Computed values

DFT (PBE) run on Si3C (R3m), -1.5% strain applied along the [1-100] axis finished: atomic volume = 14.7 A^3/atom
DFT (PBEsol) run on CdZn3Se2Te2 (Pm), pressure: 0.5 GPa finished: atomic volume = 26.2 A^3/atom
DFT (PBE) run on ordered Al0.5Ga0.5P (P-4m2) finished: atomic volume = 20.9 A^3/atom
MACE-MPA-0 (machine-learned potential) run on PbSn (R-3m) finished: atomic volume = 29.9 A^3/atom
DFT (PBEsol) run on Li2TiO3 (Immm) finished: atomic volume = 8.5 A^3/atom; vs experimental value: Li2TiO3 (C2/c): volume 8.86 Å³/atom (diffraction)
rigid-ion Morse (force field) run on ZnSiO3 (Cm) finished: atomic volume = 10.0 A^3/atom; vs experimental value: ZnSiO3 (C2/c): volume 11.05 Å³/atom (diffraction)
MACE-MPA-0 (machine-learned potential) run on AuZn3B (P6/mmm), pressure: 6 GPa finished: atomic volume = 13.4 A^3/atom
MACE-MPA-0 (machine-learned potential) run on HfTa5N6 (P-6m2) finished: atomic volume = 10.9 A^3/atom